First-principles data

Within DFT-PBEsol, In3Te2 [R-3m] is found to have a V/N of 30 Å3/atom.
Pt-site Ni (Ni(Pt)) in moncheite (platinum ditelluride) (on 1 of 9 sublattice sites) was studied in DFT-r2SCAN, where its a-axis lattice constant equals 4.026 angstrom, its c-axis lattice parameter equals 5.529 angstrom, its average distance from the dopant site to its 6 nearest neighbors equals 2.627 angstrom and its relative change in volume per atom equals -1.048 %.
A (100) slab of HfNb₂CN₂ [I4mm, #107] (slab thickness = 9.4 Å) was studied in DFT-r2SCAN, where its density of states within about 0.2 eV of the Fermi energy equals 0.356 states/eV per atom.
AgCu9 [P4/m] was studied in DFT-PBEsol, where its density of states within about 0.2 eV of the Fermi energy equals 0.291 states/eV per atom.
Within DFT-PBEsol, In-site Mg (Mg(In)) (site 4 of 4) in In₂SiO₅ [P-1, #2] (on 1 of 8 sublattice sites) is found to have a substitutional energy of -0.3 eV.
The (11-20) surface of Ba8Sr6Ir [R-3] (11.4 Å film) was studied in r2SCAN+D3(BJ)-ATM, where its specific surface energy equals 0.4 J/m^2.
Within HSE12s+SOC, a (100) slab of Pt₃Au₂Cu₄ [C2/m, #12] (slab thickness = 8.0 Å) (remark: doubtful: it includes the strain energy of another functional's geometry) is found to have a specific surface energy of 1.6 J/m^2.
Li-site Cd (Cd(Li)) in Li₂SrSnSe₄ [I-42m, #121] (on 1 of 8 sublattice sites) was studied in DFT-HSE06 (remark: doubtful: it includes the strain energy of another functional's geometry), where its substitutional energy equals 2.8 eV.
Within HSE12s, the (001) surface of AgZn4 [C2/m] (5.5 Å film) (remark: doubtful) is found to have a work function of 3.9 eV.
Within DFT-PBEsol, the (001) surface of Ti2Fe3Pt4 [C2/m] (23.0 Å film) is found to have a magnetization M of 0.9 μ_B/atom.
Within DFT-PBEsol, Ca₄PbGeO₈ [Cmmm, #65] (remark: doubtful: it relaxed to a cell whose proportions differ from the given one's by over 8%) is found to have a harmonic mean of the directional hole effective masses of 1.386 m₀ and an energy relative to the composition-weighted average of Ca₂GeO₄ and Ca₂PbO₄ in their I4/mmm forms of 13.72 meV atom⁻¹.
Au8Al [I4/mmm] was studied in DFT-HSE06, where its density of states within about 0.2 eV of the Fermi energy equals 0.253 states/eV per atom.
Within HSEsol, Co substituting for Nb in NbO [Pm-3m] (1 in 12) is found to have a density of states within about 0.4 eV of the Fermi energy of 0.259 states/eV per atom, a spin polarisation of the electronic states near the Fermi level of 9.62 %, a total spin moment ms of the cell of 2.543 Bohr magnetons and a largest on-site spin moment of 2.124 Bohr magnetons.
Pt-site Ta (Ta(Pt)) in PtTe [R-3m, #166] (on 1 of 14 sublattice sites) was studied in PET-OMat-S (machine-learned potential) (remark: doubtful: it includes the strain energy of another functional's geometry), where its substitutional energy equals 0.5 eV.
Within DFT-HSE06, lithium aluminum diselenide [Pna2₁, #33] is found to have a calculated widest gap in the density of states around EF of 4.171 eV and a calculated HOMO-LUMO energy gap ΔEHL of 4.171 eV. In experiments on it, the band gap is 3.6 eV (powder, optical band gap).
Within HSE12s, a (100) slab of V₅Al [Cmmm, #65] (slab thickness = 8.6 Å) is found to have a work function of 5.1 eV.